## LTO La2CuO4
PET-OMAD-S (machine-learned potential) results
remark: doubtful: it relaxed to a cell whose proportions differ from the given one's by over 8%
volume per atom: 13.9 Å^3/atom
measured: volume 13.63 Å³/atom (diffraction)

## InSnCu2 (P-3m1), P-3m1 order with 25% unlike pairs
DFT-r2SCAN results
density of states N(E) averaged over approximately EF ± 0.4 eV: 0.341 states/eV per atom
E − E(P-3m1 order, 50% unlike pairs): 5.798 meV per atom

## ZnO2 (Pa-3)
DFT-r2SCAN results
volume per atom: 9.7 Å^3/atom

## Fe6GaGe (P-6m2)
DFT-r2SCAN results
remark: doubtful: two programs disagree under PBEsol
real refractive index (589 nm): 3.100
extinction coefficient κ (λ = 589 nm): 3.441
extinction coefficient κ (λ = 193 nm): 1.869

## Ac2NOCl (P3m1)
DFT-PBEsol results
lattice constant a: 4.193 Å
lattice constant c: 7.418 Å
density ρ: 7.638 g/cm^3
average nearest-neighbor distance ⟨dNN⟩: 2.591 Å

## PdPtSi2 (P4mm), -1% uniaxial strain along [100]
DFT-r2SCAN results
calculated VBM–CBM gap: 0.00 eV

## MgHg2Be2S5 (I-4m2)
revTPSS results
electron effective mass: 0.19 m0

## Hf3Pt (Cmcm)
DFT-r2SCAN results
density of states N(E) averaged over approximately EF ± 0.2 eV: 1.032 states/eV per atom